PBEsol predicts that Cd<sub>3</sub>Ag<sub>2</sub> (space group P4/mmm) has a density ρ of 9.899 g/cc, a nearest-neighbor distance averaged over all atoms of 2.883 Å, a cell length a of 3.441 Å, a c lattice constant of 15.67 Å and an avg. 1NN shell distance (Cd site) of 3.086 Å.
PBEsol predicts that KTiZr<sub>2</sub>O<sub>6</sub> (space group Amm2) has an average volume per atom of 13.9 Å3/atom.
SevenNet-0 (machine-learned potential) predicts that Ga<sub>2</sub>AlAs<sub>3</sub> (space group C222) has an aggregate compressional wave velocity V<sub>P</sub> of 4.666 km s⁻¹, a transverse elastic wave velocity in the polycrystal of 2.511 km s⁻¹ and a θ<sub>D</sub> from elastic constants of 290.6 K.
PBE gives tausonite (strontium titanium oxide) a Poisson's ratio (Hill) of 0.237, an aggregate compressional wave velocity V<sub>P</sub> of 7.963 km s⁻¹, a transverse elastic wave velocity in the polycrystal of 4.674 km s⁻¹ and a θ<sub>D</sub> from elastic constants of 668.9 K. In experiments on it, the Poisson's ratio is 0.24, the longitudinal speed of sound is 8.029 km/s (perovskite, 298 K, Hill average of single-crystal elastic constants, ultrasonic pulse), the transverse speed of sound is 4.78 km/s (perovskite structure, polycrystal) and the Debye temperature is 490 K.
PBEsol gives Ti<sub>4</sub>Co<sub>5</sub>Ni (space group P4/mmm) (-1% (110) biaxial strain) a cell length a of 2.979 Å, a c lattice constant of 13.49 Å, a density ρ of 7.557 g/cc, a nearest-neighbor distance averaged over all atoms of 2.458 Å, a minimum first-shell distance around Co of 2.419 Å and a longest Co–X distance (X = first-shell neighbor) of 2.979 Å.
LDA gives B20 cobalt monogermanide (under 2 GPa pressure) (remark: without LO-TO splitting) a highest optical phonon frequency at Γ of 309 1/cm.
MACE-MPA-0 (machine-learned potential) predicts that Hg<sub>3</sub>SeTe<sub>2</sub> (space group Imm2) has a ΔH<sub>f</sub> of -0.20 eV per atom.
r2SCAN gives Cu (space group Fm-3m) an average volume per atom of 11.5 Å3/atom. As measured, it has a volume of 11.81 Å³/atom (diffraction).
PET-MAD-S 1.6 (machine-learned potential) predicts that ordered Ta<sub>0.5</sub>Nb<sub>0.5</sub>C (space group P-6m2) (constrained to the TaNbN<sub>2</sub> lattice) has a lowest zone-centre optic mode frequency (negative when imaginary) of 122.0 1/cm.
WC predicts that MnFe<sub>2</sub>Ga (space group I4/mmm) has a net magnetic moment μ of 0.00 μB per atom.
PBEsol gives double perovskite Ba<sub>2</sub>GdSbO<sub>6</sub> a net magnetic moment μ of 0.70 μB per atom.
PBEsol predicts that Mo<sub>2</sub>Co<sub>2</sub>Ni (space group I4/mmm) (+1.5% (110) biaxial strain) has an average volume per atom of 12.4 Å3/atom.